Simulation summary

HSE06 gives the Ca4S3 (10-11) surface (R-3m) (10.2 Å thin film) an average DOS within approximately ±0.2 eV of the Fermi level of 0.230 states/eV per atom. r2SCAN predicts that the Ag3Br2Cl2 (100) surface (P-1) (7.8 Å thin film) has a surface formation energy of 0.24 J m-2. r2SCAN+D4 predicts that the (010) surface of Ga2S2Te (Cc) (13.9 Å film) has a valence band maximum below the vacuum level of 5.65 eV. r2SCAN predicts that silicon on the mercury site (Si_Hg) in zinc-blende HgSe (substituted fraction x = 1/16) has a unit cell dimension a of 6.192 Å, an average distance from the dopant site to its 4 nearest neighbors of 2.323 Å and a ΔV/V (per-atom volumes) of 0.417 %. r2SCAN gives SrZnF5 (C2/c) (remark: doubtful: the average over energy may be far from the value at the Fermi level itself, and can even change the other way) an average DOS within approximately ±0.4 eV of the Fermi level of 0.570 states/eV per atom. HISS gives Y3Sc2SiTe5 (C2/m) a calculated electronic band gap of 0.00 eV. vdW-DF-C09 predicts that the BaZn2InSn (100) surface (P4/nmm) (7.0 Å thin film) has an average DOS within approximately ±0.2 eV of the Fermi level of 0.454 states/eV per atom. r2SCAN gives Nb6SnPb (Pm-3) an E_form of -0.10 eV atom⁻¹. HSE06 predicts that the TiRuO3 (100) surface (P21/m) (10.4 Å thin film) has a mean distance to the closest neighbouring atom of 1.963 Å, a film thickness (nucleus to nucleus) of 10.20 Å and a shortest interatomic distance of 1.855 Å. vdW-DF-C09 gives a neutral vacancy on the oxygen sublattice (V_O) (next to 2 Ge) in Sr2GeO4 (I4/mmm) (supercell size: 35 atoms) a calculated widest DOS gap near the Fermi level E_F of 1.820 eV and a calculated HOMO-LUMO gap of 1.820 eV. HSE06+D3(BJ) gives chlorine on the bromine site (Cl_Br) in YbOBr (P4/nmm) (substituted fraction x = 1/8) (remark: 4f levels left out) a calculated HOMO-LUMO gap of 5.565 eV. Measurements on SrGeTeO6 (P312) find a = 5.066 Å (X-ray diffraction). HSE06 gives SrGeTeO6 (P312) a unit cell dimension a of 5.069 Å, a cell length c of 5.451 Å, a volumetric mass density of 5.254 g/cm³, a mean distance to the closest neighbouring atom of 1.974 Å and a shortest interatomic distance of 1.901 Å.